Computed values

vdW-DF-cx gives AlSc<sub>2</sub>Y<sub>2</sub>N<sub>5</sub> in Cm ([100] axis strained uniaxially by -2.4%) a theoretical bandgap energy of 0.40 eV.

GW (G₀W₀@PBEsol) predicts that rutile (TiO<sub>2</sub>) (biaxially strained by +2.4% in the (001) plane) has a theoretical bandgap energy of 3.32 eV. In experiments on unstrained TiO2 (rutile, P42/mnm), the band gap is 3.0 eV (bulk).

PBE predicts that SnIn<sub>5</sub> in R32 (at the lattice parameters of Hg<sub>5</sub>Sn) has a theoretical bandgap energy of 0.00 eV.

PBE0@PBE predicts that SnO in Pmn21 (-0.5% uniaxial strain along [001]) has a theoretical bandgap energy of 2.65 eV. Measurements on unstrained SnO (P4/nmm) find a band gap of 0.7 eV.

PBE predicts that MnRuCo2Pb2 in P-3m1 (+0.75% uniaxial strain along [1-100]) has a theoretical bandgap energy of 0.00 eV.

PBEsol predicts that NbTi3Si2Ge2 in Pmmm (+1.5% shear strain between [001] and [010]) has a theoretical bandgap energy of 0.00 eV.

PBE0@PBE gives NbTaNa<sub>2</sub>O<sub>6</sub> in R3 (biaxially strained by -0.75% in the (0001) plane) a theoretical bandgap energy of 6.97 eV.

PBE gives B1 MgS (external pressure of 5 GPa) a theoretical bandgap energy of 2.88 eV.

HSE06 predicts that BiSbTe<sub>3</sub> in R3m has a theoretical bandgap energy of 0.37 eV.

HSE06 gives 27R-SiC in R3m a theoretical bandgap energy of 2.92 eV. Measurements on SiC (α, P63mc) find a band gap of 3.02 eV (indirect).

r2SCAN+rVV10 predicts that TiPt3S4Se4 in P2/m (remark: doubtful: the gap is so narrow that the bands may be crossed or inverted) has a theoretical bandgap energy of 0.12 eV.

HSE06@PBE gives KLiNb2O6 in R3m a theoretical bandgap energy of 3.91 eV.

AM05 gives MoHfN<sub>2</sub> in P-6 a theoretical bandgap energy of 0.00 eV.

GW (G₀W₀@PBE) gives GaN a theoretical bandgap energy of 2.83 eV. Measurements on it find a band gap of 3.4 eV (wurtzite, at Γ).

PBEsol predicts that Ti2SiGe in Pmmm (+0.5% biaxial strain in the (001) plane) has a theoretical bandgap energy of 0.00 eV.

PBE predicts that AlGaCu<sub>2</sub>O<sub>4</sub> in Pnnm (biaxially strained by -3% in the (001) plane) has a theoretical bandgap energy of 1.78 eV. When unstrained CuAl0.5Ga0.5O2 (alloy, R-3m) is measured, the band gap is 2.84 eV (optical absorption).